Simulation summary

Formula & Symmetry & Case & Functional & Result & expt. \\
\hline
Li$_4$Sr$_4$Bi$_3$Sb & I4mm & +1.5% uniaxial strain along [100] & DFT (LDA) & calculated E$_g$^dir 0.663 eV & - \\
Cu$_2$MoO$_4$ & Fd$\bar{3}$m & - & LC-ωPBE & calculated E$_g$^dir 7.515 eV & - \\
Cd$_3$BeS$_2$Te$_2$ & Pm & -0.75% biaxial strain in the (001) plane & LC-ωPBE & calculated E$_g$^dir 6.103 eV & - \\
SnSeO$_5$ & C2/c & at 6 GPa & DFT-PBEsol & calculated E$_g$^dir 1.977 eV & - \\
MgSiN$_2$ & Cm & on the lattice of MgGeN2 & evGW0@r2SCAN & calculated E$_g$^dir 4.094 eV & MgSiN2 (Pna21): smallest direct gap = 6.35 eV (film, optical transmittance) \\
rock-salt YN & Fm-3m & - & GW (G0W0@HSE06) & calculated E$_g$^dir 1.629 eV & smallest direct gap = 1.45 eV (powder, optical absorption edge) \\
Hf$_2$ZrTiO$_8$ & C2/m & +0.5% biaxial strain in the (001) plane & evGW0@r2SCAN & calculated E$_g$^dir 4.772 eV & - \\
WMo$_2$Se$_4$Te$_2$ & P3m1 & - & DFT-HSE06 & calculated E$_g$^dir 1.072 eV & - \\
Sb4SSeTe4 & Cm & - & HSE06+D3(BJ) & calculated E$_g$^dir 0.691 eV; m$_h$* (harmonic average over directions) 0.254 m₀ & - \\
GeH$_8$ & I$\bar{4}$m2 & at 1 GPa & mTASK & calculated E$_g$^dir 10.57 eV & - \\
MgCdZnHgTe$_4$ & Pmm2 & +2% uniaxial strain along [010], other dimensions held & DFT-r2SCAN & calculated E$_g$^dir 0.989 eV & - \\
Bi$_2$O$_3$ & P31c & -3.6% biaxial strain in the (0001) plane & DFT-PBEsol & calculated E$_g$^dir 1.417 eV & unstrained Bi2O3 (β, tetragonal, P-421c): band gap = 2.58 eV \\
MgLa$_2$GeO$_6$ & R$\bar{3}$ & - & TM & calculated E$_g$^dir 4.476 eV & - \\
C$_6$H$_2$B$_2$Cl$_2$Se$_4$ & P$\bar{1}$ & -2% biaxial strain in the (001) plane & DD-r2SCANH & calculated E$_g$^dir 4.992 eV & - \\
palmierite-type Ba$_3$Nb$_2$O$_8$ & - & -1% biaxial strain in the (0001) plane & mTASK & calculated E$_g$^dir 6.427 eV & - \\
Li$_3$AcSb$_2$ & P$\bar{3}$m1 & on the lattice of Li3AcBi2 & DFT-r2SCAN & calculated E$_g$^dir 1.192 eV & - \\
Zn$_2$HgSe$_3$ & P1 & on the lattice of Zn2HgS3 & DD-r2SCANH & calculated E$_g$^dir 1.726 eV & - \\
C$_2$N$_2$S$_3$ & Pnma & at 8 GPa & rVV10 & calculated E$_g$^dir 1.924 eV & - \\
Al$_7$AsSb$_6$ & I$\bar{4}$m2 & - & DSH & calculated E$_g$^dir 1.651 eV & - \\
InGa3AsP3 & Amm2 & - & MS2 & calculated E$_g$^dir 0.928 eV & - \\
Hf2ZrSe6 & R-3 & - & CAM-B3LYP & calculated E$_g$^dir 4.478 eV & - \\
C6H15N3O7 & P21 & - & rVV10 & calculated E$_g$^dir 3.573 eV & - \\
wurtzite BeO & P63mc & - & DSH & calculated E$_g$^dir 11.48 eV & band gap = 10.2 eV (bromellite) \\
Hf4ZrSSe9 & P3m1 & - & sX-LDA & calculated E$_g$^dir 1.467 eV & - \\